Simulation summary

With CAM-B3LYP, we obtain for MnRbKF5 (Pmmm) a maximum atom-resolved spin moment of 3.734 μ_B.
With r2SCAN, we obtain for Al3In3P5Sb (P3m1) a power reflection coefficient at 589 nm of 30.59 %, an index of refraction at 589 nm of 3.462, an optical constant k at λ = 589 nm of 0.205, an index of refraction at 193 nm of 1.351 and an optical constant k at λ = 193 nm of 2.660.
With LDA, we obtain for B1 indium monoantimonide an electronic density of states near the Fermi level (within about 0.2 eV) of 0.601 states/eV per atom and a Fermi-surface average of v_F of 10.44 10⁵ m/s.
With HISS, we obtain for Cu2Co3PtAl2 (Pmmm) (on the lattice of Ir2Co3PtAl2) an electronic density of states near the Fermi level (within about 0.2 eV) of 0.318 states/eV per atom, a spin polarization near E_F of -19.96 % and a maximum atom-resolved spin moment of 1.958 μ_B.
Calculations on Ni8PtFeMn2 (Cm) (+1.6% biaxial strain in the (100) plane, other dimensions held) with PBEsol yield an average nearest-neighbour interatomic distance of 2.494 Å, a shortest Pt nearest-neighbour distance of 2.518 Å and a longest Pt bond length in the first coordination shell of 2.596 Å.
Calculations on TlIF6 (R-3m) with SevenNet-l3i5 (machine-learned potential) yield a formation energy from the elements of -1.7 eV/atom.
In the lab, C30H10F6N2O4S2 (P21/c) shows a volume of 11.15 Å³/atom (296 K, diffraction). Calculations on C30H10F6N2O4S2 (P2_1/c) with r2SCAN+D3(BJ) yield an atomic volume of 11 Å^3/atom.
With PBEsol, we obtain for Sc3Ni2Zn (P4/mmm) an electronic density of states near the Fermi level (within about 0.2 eV) of 0.684 states/eV per atom.